DFT results

## Cd2CuC10N4O8H14Cl4 [#2]
hybrid DFT (HSE06) results
remark: doubtful: two programs disagree under PBEsol
computed VBM–CBM gap: 3.95 eV

## A15 Mo3Si [#223], -4.5% [001] uniaxial strain, lateral dimensions fixed
optB88-vdW results
computed VBM–CBM gap: 0.00 eV
experimental value: unstrained Mo3Si (Pm-3n): band gap 0 eV (a metal, no gap)